Formula & Symmetry & Case & Theory & Remark & Result & experiment \\
\hline
LuInGa2O6 & P-3m1, #164 & - & revPBE & doubtful: it includes the strain energy of another functional's geometry & ΔEf -2.0 eV/atom & - \\
Ba2ZrPbO6 & P4/mmm, #123 & (001)-plane biaxial strain: +2.4% & AM05 & doubtful: the gap is so narrow that the bands may be inverted & electron effective mass 0.18 m₀ & - \\
MnFe3Ge8 & C222, #21 & [010] axis strained uniaxially by +1% & LDA & - & theoretical bandgap 0.0 eV & - \\
Sn4S5Se3 & P3m1 & +2.4% biaxial strain in the (0001) plane, other dimensions held & PBEsol+D3(BJ) & - & theoretical lowest direct bandgap 0.814 eV & unstrained SnS1.25Se0.75 (alloy, P-3m1): optical gap 1.71 eV (300 K, piezoreflectance) \\